LDA predicts that rhombohedral CoFe (R3̄m) (remark: doubtful) has a cell volume per atom of 10 Å^3/atom. In experiments on CoFe (Pm-3m), the volume is 11.66 Å³/atom (diffraction). SevenNet-l3i5 (machine-learned potential) predicts that orthorhombic ordered Mg₀.₄Hg₀.₆Se (Imm2) has a cell volume per atom of 29 Å^3/atom. PBE gives monoclinic Mg₅ZnO₆ (P2/m) (applied [001]–[100] shear of +2.25%) (remark: without LO-TO splitting) a highest Γ-point phonon frequency of 615 cm^-1. PBE gives a 2D slab of Mn₂FeO₆ (remark: not the ground state) a net spin moment of 0.9 μB/atom. PBE predicts that tetragonal Pb₂NbZrO₆ (P4/mmm) (ε_biax = +1% in the (001) plane) has an a-axis length of 4.177 Å, a cell parameter along the c axis of 8.222 Å, a crystal density of 8.038 g/cc, a mean nearest-neighbour distance of 2.230 Å, a shortest Pb–neighbor distance in the first coordination shell of 2.929 Å and a longest Pb bond length in the first coordination shell of 2.954 Å. PBE predicts that L12 Pt3In (Pm-3m) has a cell volume per atom of 17 Å^3/atom. Experiment gives Pt3In (Pm-3m) a volume of 15.86 Å³/atom (diffraction). r2SCAN predicts that tetragonal KH₂N (I4̄) (2 GPa) has an a-axis length of 6.550 Å, a cell parameter along the c axis of 12.00 Å, a crystal density of 1.423 g/cc, a mean nearest-neighbour distance of 1.449 Å and a mean distance between the K site and its first-shell neighbors of 2.900 Å. When KH2N (P21/m) at ambient pressure is measured, the density is 1.65 g/cm³. PBEsol predicts that trigonal In₂CuCl₃ (P3̄m1) (same cell size and shape as Li₂CuCl₃) has a mean nearest-neighbour distance of 2.484 Å and a mean bond length between the In site and its 6 nearest neighbours of 2.659 Å. r2SCAN predicts that rhombohedral ordered Mg₀.₅Zn₀.₅O (R3m) has a minimum optical phonon frequency ω_min at the Γ point (imaginary modes negative) of 120.9 cm^-1, an average high-frequency dielectric constant of 3.475 and a polarization-averaged long-wavelength refractive index of 1.864. PBEsol predicts that orthorhombic ordered Sc₂Hf₀.₅Zr₀.₅O₅ (Amm2) (ε_biax = -1% in the (001) plane) (remark: doubtful: the differences between the cells may be largely numerical noise or rounding) has a hole effective mass (harmonic mean over directions) of 1.566 m_0. PBE predicts that Al2PAs (P-4m2) has an incompressibility of 75 GPa. Stillinger-Weber (force field) predicts that Cd3SSe2 (Cc) has an energy relative to the Imm2 ordering of -0.125 meV per atom. WC predicts that CsCu3S2 (P-3m1) has an electron effective mass of 0.45 m_0. PBEsol gives Na3LiGe4 (Pnma) a hole effective mass (harmonic mean over directions) of 0.357 m_0. PET-OMAD-S+D3(BJ) (machine-learned potential) gives monoclinic ordered W₀.₅Mo₀.₅S₁.₇₅Se₀.₂₅ (Pm) (ε_biax = -0.8% in the (001) plane) a cell volume per atom of 17 Å^3/atom. r2SCAN gives trigonal ordered Sn₀.₂₅Ge₀.₂₅Si₀.₅Se₂ (P3) a heat of formation of -0.1 eV/atom. PBEsol predicts that triclinic CuPbF₆ (P1̄) (applied [001]–[100] shear of +0.75%) has a net spin moment of 0.1 μB/atom. LDA predicts that rhombohedral ordered LiTa₀.₅Nb₀.₅O₃ (R3̄) has a hole effective mass (harmonic mean over directions) of 1.642 m_0. PBEsol predicts that hexagonal Hf₃C₂ (P6₃/mmc) has a cell volume per atom of 15 Å^3/atom. MACE-MPA-0 (machine-learned potential) predicts that monoclinic ZnSiO₃ (zinc metasilicate) (C2/m) (remark: without LO-TO splitting) has a highest Γ-point phonon frequency of 868 cm^-1. HSE06 predicts that trigonal ordered PbZnS₁.₅Se₀.₅ (P3m1) has a calculated E_g (direct) of 1.825 eV. rigid-ion Morse (force field) predicts that hexagonal Ca₅ZnO₆ (P6̄m2) (ε_biax = +3% in the (0001) plane) has a cell volume per atom of 17 Å^3/atom. LDA predicts that cubic Li₂Y (Fd3̄m) (same cell size and shape as Li₂Ca) has a density of states within about 0.2 eV of the Fermi energy of 0.987 states/eV per atom, a G_VRH of 7.65 GPa, a VRH-averaged elastic modulus E of 19.70 GPa, a C11 of 27.40 GPa, a C12 of 9.47 GPa and a C44 of 6.88 GPa. GW (G0W0 from PBE) gives trigonal ordered SnZnS₁.₅Se₀.₅ (P3m1) a calculated E_g of 1.3 eV.